Simulation summary

HSE06 predicts that Li₂NaCsSe₂ in P4mm, #99 has a calculated band gap of 2.83 eV. r2SCAN predicts that SrCO₃ in R32, #155 has a calculated band gap of 5.17 eV. PBEsol gives NaKCsH₂F in I4mm, #107 a calculated band gap of 1.99 eV. HSE06 gives CdMgTe₂ in P4̄m2, #115 ((001)-plane biaxial strain: +2.4%) a calculated band gap of 2.16 eV. r²SCANh predicts that Ba₃As₂P₄N₈O₆ in P1̄, #2 (-2.4% strain applied along the [001] axis) has a calculated band gap of 5.27 eV. RS-DDH predicts that AlInScN₃ in P3m1, #156 ((0001)-plane biaxial strain: +1%) has a calculated band gap of 2.70 eV. r²SCAN0 predicts that InGaS2 in Pmn21 (-2.4% uniaxial strain along [010]) has a calculated band gap of 3.73 eV. In the lab, N2 (Pa-3) shows an optical gap of 8.5 eV (film, 6 K, VUV absorption). B1WC gives N in P6₃/mmc, #194 a calculated band gap of 8.94 eV. HSEsol predicts that Ca2Sn3PbTe6 in C2 has a calculated band gap of 1.06 eV. r2SCAN gives Pd₂SrP₄ in I4/mmm, #139 a calculated band gap of 0.00 eV. PBE0 gives Zn₃HgS₂Se₂ in Pmm2, #25 a calculated band gap of 2.31 eV. HSE06 predicts that AlB₄N₅ in I4̄, #82 (under 8 GPa) has a calculated band gap of 5.41 eV.